DFT results

crystal, symmetry, system, experiment, functional, remark, maximum zone-center phonon frequency (no LO-TO splitting) [cm⁻¹]
AlIrNiTi, "F-43m, No. 216", under 8 GPa, -, DFT-PBEsol, without LO-TO splitting, 340
ordered Ga0.5Al0.5BP2, "Pm, No. 6", -, -, DFT-HSE06, without LO-TO splitting, 738
CdLa2N2, I4/mmm, -, -, PET-MAD-S 1.6 (machine-learned potential), doubtful: it relaxed to a cell whose proportions differ from the given one's by over 8%; without LO-TO splitting, 356
gray arsenic, -, "uniaxially strained by -3% along [11-20], zero transverse strain", "As (R-3m): highest zone-centre phonon = 256 cm⁻¹ (at room temperature, by Raman spectroscopy, on a single crystal)", HSE06+D3(BJ), without LO-TO splitting, 263